Simulation summary

Compound; Space group; Case; experiment; Theory; Remark; Result
Pb2Sn2Se2STe; Cm; +1% biaxial strain in the (001) plane; -; r2SCAN meta-GGA; -; "E_strained − E_unstrained 1.370 meV atom⁻¹; average in-plane stress (σxx + σyy)/2 (tensile > 0) 0.253 GPa"
LaIn4AgS8; R3m; -; -; r2SCAN meta-GGA; -; "density ρ 4.678 g/cm³; average nearest-neighbour interatomic distance 2.560 angstrom; a-axis length 7.790 angstrom; c-axis length 19.50 angstrom; average distance d_avg from La to the 4 nearest atoms 2.826 angstrom; average distance d_avg from In to the 4 nearest atoms 2.601 angstrom"
GaCuI4; I-4, tetragonal; -; volume 35.91 Å³/atom (diffraction); PBEsol+D3(BJ); doubtful: it relaxed to a cell whose proportions differ from the given one's by over 8%; average volume per atom 32 Å³ per atom
cobalt disilicide (CoSi2); I4/mcm, tetragonal; -; CoSi2 (Fm-3m): formation enthalpy -24.6 kcal/mol (298 K); r2SCAN meta-GGA; -; E_form -0.2 eV/atom